When Bi2S6Sr (space group P-31m) (+1% [1-100] uniaxial strain) is calculated with r²SCAN (remark: without LO-TO splitting), the top optical phonon is 300 cm⁻¹. We ran GGA-PBEsol on Ce3GaO (space group Pm-3m) and found that its density of states within about 0.4 eV of the Fermi level is 3.096 states/eV per atom, its spin polarisation near the Fermi level is 24.82 %, its highest zone-centre vibration of the computed cell is 464.1 cm⁻¹ and its largest spin moment on one atom is 0.351 μB. When rock-salt chromium monocarbide (+1.6% equibiaxial strain in (110)) is calculated with r²SCAN, the density is 5.910 g/cm³, the mean distance to the nearest neighbour is 2.069 Å, the shortest distance from Cr to its first shell of neighbours is 2.069 Å, the longest distance from Cr to its first shell of neighbours is 2.102 Å and the strain normal to the (110) plane is -1.671 %. We ran rVV10 on Sb4Se3 (space group R-3m) (+2% strain along [1-100], no Poisson relaxation) and found that its lowest optical phonon at the zone centre (negative if imaginary) is 23.49 cm⁻¹. When NaYOsH6 (space group F-43m) is calculated with MACE-MPA-0 (machine-learned potential), the volume is 9.8 Å³ per atom. When InLiSn (space group F-43m) is calculated with HSE, the volume is 22.7 Å³ per atom. When InLiSn (F-43m) is measured, the volume is 24.80 Å³/atom (diffraction). We ran HSE on AuCuGa2O4 (space group P-6m2) (P = 4 GPa) and found that its change in volume is -2.256 %. We ran GGA-PBEsol on Mg4Se3Te (space group Cm) and found that its theoretical smallest direct gap is 1.944 eV. We ran GFN1-xTB (tight binding) on MoS4Zr (space group Pm) (remark: doubtful: it relaxed to a cell whose proportions differ from the given one's by over 8%) and found that its highest zone-centre vibration of the computed cell is 348.8 cm⁻¹. We ran r²SCAN on silver aluminium diselenide (space group P3m1) (in the unit cell of AgAlS2) and found that its lowest optical phonon at the zone centre (negative if imaginary) is 60.98 cm⁻¹, its mean electronic relative permittivity is 8.367, its long-wavelength refractive index (mean over directions) is 2.893 and its birefringence (extraordinary less ordinary index) is 0.135. Experimentally, unstrained AgAlSe2 (chalcopyrite, I-42d) has a refractive index of 2.47. When Zn3Ag3Al2 (space group P-62m) is calculated with PET-OMAD-S (machine-learned potential), the lowest optical phonon at the zone centre (negative if imaginary) is 31.04 cm⁻¹. We ran MACE-MPA-0 (machine-learned potential) on HfCu4Al (space group F-43m) and found that its bulk modulus is 139 GPa. When LuSbI6 (space group C2) is calculated with LDA, the mean electron mass is 0.98 electron masses. We ran r²SCAN on BiLaNa2S4 (space group P2/m) (+1.5% [100] uniaxial strain) and found that its lowest optical phonon at the zone centre (negative if imaginary) is 40.56 cm⁻¹, its mean electronic relative permittivity is 5.918 and its long-wavelength refractive index (mean over directions) is 2.433. When Ni3SnN (space group Pm-3m) (+3% biaxial strain in the (111) plane, other dimensions held) is calculated with r²SCAN, the density of states within about 0.2 eV of the Fermi level is 0.696 states/eV per atom, the energy relative to the unstrained cell is 24.51 meV/atom and the mean in-plane stress, positive in tension is 10.46 GPa. When Al3In2N2Sb3 (space group R3m) is calculated with r²SCAN, the lowest optical phonon at the zone centre (negative if imaginary) is -105.2 cm⁻¹. When CGe3 (space group P3m1) is calculated with r²SCAN+rVV10, the theoretical band gap is 0.00 eV. When iron digermanide (space group P4_2/mnm) is calculated with r²SCAN, the volume is 16.4 Å³ per atom. When O4SbSc (space group Cmmm) (-1% equibiaxial strain in (010)) is calculated with MACE-MPA-0 (machine-learned potential), the energy relative to the unstrained cell is 3.936 meV/atom and the mean in-plane stress, positive in tension is -5.269 GPa. We ran r²SCAN on AsGaP4Sb4 (space group Imm2) and found that its energy of formation is 0.25 eV per atom. When AsHgOSe (space group C2) is calculated with GGA-PBEsol (remark: doubtful), the mean electron mass is 0.82 electron masses. When α-quartz germanium(IV) oxide is calculated with r²SCAN, the lowest optical phonon at the zone centre (negative if imaginary) is 121.1 cm⁻¹, the mean electronic relative permittivity is 2.949, the long-wavelength refractive index (mean over directions) is 1.717 and the birefringence (extraordinary less ordinary index) is 0.028. Experimentally, it has a refractive index of 1.735 (quartz) and a size of the birefringence of 0.04 (hexagonal). Experimentally, GeO2 (P42/mnm) has an electronic permittivity of 4.4 (along c). When Ag3CuNb6 (space group Amm2) is calculated with GGA-PBEsol (remark: doubtful: it relaxed to a cell whose proportions differ from the given one's by over 8%), the longitudinal speed of sound in a polycrystal is 5.207 km/s, the transverse speed of sound in a polycrystal is 2.642 km/s and the elastic Debye temperature is 344.5 K. When RhV (space group P2/m) (-1% equibiaxial strain in (001)) is calculated with PET-OMat-S (machine-learned potential), the energy relative to the unstrained cell is 3.487 meV/atom and the mean in-plane stress, positive in tension is -4.168 GPa.